DFT results

Compound & Space group & Case & Functional & Remark & Result & measured \\
\hline
InAl3P2Sb2 & Cmm2 & - & HSE06 & - & ΔH_f -0.4 eV atom⁻¹ & - \\
tetragonal Co4 Cu1 Y5 & #123 & - & rev-vdW-DF2 & doubtful: it includes the strain energy of another functional's geometry & ΔH_f -0.2 eV atom⁻¹ & - \\
monoclinic Ge1 I4 In2 & #12 & - & BEEF-vdW & - & hole effective mass m_h* harmonically averaged over directions 0.380 m0 & - \\
rhombohedral Ag2 Cl6 Hf1 & #148 & - & r2SCAN+SOC & doubtful & hole effective mass m_h* harmonically averaged over directions 4.697 m0 & - \\
stannite Cu₂ZnGeS₄ & - & +0.8% uniaxial strain along [001] & PBEsol & - & lowest Γ-point phonon frequency excluding acoustic modes (imaginary reported as negative) 80.77 cm^-1 & - \\
monoclinic Co3 Lu2 Ti1 & #10 & - & PBEsol & - & D(E) averaged from about 0.4 eV below to about 0.4 eV above E_F 0.715 states/eV per atom; spin polarisation near the Fermi level 2.54 %; max. atomic spin moment m_s 0.504 μB & - \\
hexagonal N2 Ta1 Zr1 & #189 & - & PET-OMAD-S (machine-learned potential) & - & lowest Γ-point phonon frequency excluding acoustic modes (imaginary reported as negative) 134.2 cm^-1 & - \\
rhombohedral Bi2 Te3 & #167 & - & TASK & - & computed bandgap 1.0 eV & Bi2 Te3 (rhombohedral tetradymite, R-3m): band gap 0.13 eV (earlier experiments) \\
rhombohedral Ba1 Ga1 Pd1 Sr1 & #160 & at 6 GPa & PET-OMAD-S (machine-learned potential) & without LO-TO splitting & highest optical phonon frequency at Γ 189 cm^-1 & - \\
CaAlSiO4F & C2/c & - & r2SCAN & - & lattice parameter along the a axis 6.445 Å; cell length b 8.503 Å; cell length c 6.923 Å; volumetric mass density 3.436 g/cc; avg. NN distance r_NN 1.764 Å; conventional unit-cell parameter β 114.8 ° & a = 6.435 Å (single crystal, single-crystal synchrotron XRD, on the paper's own axes) \\
orthorhombic Ba1 In1 Pt1 Sn2 & #44 & +1.6% biaxial strain in the (001) plane & PET-OMAD-S (machine-learned potential) & - & strain energy 2.930 meV/atom; average of the two in-plane principal stresses (tension taken as positive) 1.128 GPa & - \\
Mg2Cd4Se5Te & P3m1 & - & PBEsol & doubtful: the gap is so narrow that the bands may be inverted & electron effective mass m* 0.09 m0 & - \\
orthorhombic Ge1 Hf1 O4 & #65 & - & LDA & - & hole effective mass m_h* harmonically averaged over directions 1.622 m0; Voigt–Reuss–Hill shear modulus 119.3 GPa; E_VRH 307.5 GPa; ν_H 0.288; speed of sound (longitudinal, polycrystalline) 7.028 km/s & - \\
cubic Al7 Cu1 & #225 & - & HSE06 & - & computed bandgap 0.0 eV & - \\
chalcopyrite ZnSiSb₂ & - & - & r2SCAN & - & hole effective mass m_h* harmonically averaged over directions 0.124 m0; maximum zone-centre vibrational frequency of the computational cell 341.3 cm^-1 & - \\
Cd3SSe2 & I-4m2 & - & r2SCAN & without LO-TO splitting & highest optical phonon frequency at Γ 257 cm^-1 & - \\